Simulation summary

rhombohedral Ga2Al2BP5 (R3m, No. 160); r2SCAN0; calculated minimum direct band gap 2.581 eV
scheelite-type CaMoO4; r2SCAN; calculated minimum direct band gap 3.781 eV [experimental value: band gap 3.79 eV (tetragonal scheelite, powder, UV-vis diffuse reflectance)]